r²SCAN+D4 run on α-boron, (0001) plane strained biaxially by -1.2% finished: V/N = 7.0 Å3/atom [experiment: unstrained B (R-3m): volume = 7.32 Å³/atom (diffraction)]
DFT (r2SCAN) run on BaCaAu₂Sb₂ (space group P3̄m1) finished: V/N = 28.2 Å3/atom
MACE-MPA-0 (machine-learned potential) run on V₂Nb₅ (space group R3̄m) finished: V/N = 17.0 Å3/atom
HISS run on BaAuSn₃ (space group I4mm) finished: V/N = 28.2 Å3/atom [experiment: volume = 27.75 Å³/atom (293 K, diffraction)]
hybrid DFT (HSE06) run on TlMgInCl₆ (space group P312) finished: V/N = 30.1 Å3/atom
DFT (r2SCAN) run on TiTa₂Cr (space group P4/mmm) finished: V/N = 16.1 Å3/atom
hybrid DFT (HSE06) run on KMgCuS2 (space group P2/c), at 4.5 GPa finished: V/N = 20.7 Å3/atom
DFT (r2SCAN) run on RbTlPdF₃Br (space group Pm), (001) plane strained biaxially by +2% finished: V/N = 22.9 Å3/atom
MACE-MPA-0 (machine-learned potential) run on Rb₃NbSe₃Te (space group R3m) finished: V/N = 38.7 Å3/atom
SevenNet-l3i5 (machine-learned potential) run on YCo2SiAs (space group I4mm) finished: V/N = 15.3 Å3/atom
DFT-PBEsol run on LaAgSi (space group I4̄m2) finished: V/N = 23.0 Å3/atom
DFT (r2SCAN) run on Li₂LaYTe₄ (space group P2/m) finished: V/N = 30.6 Å3/atom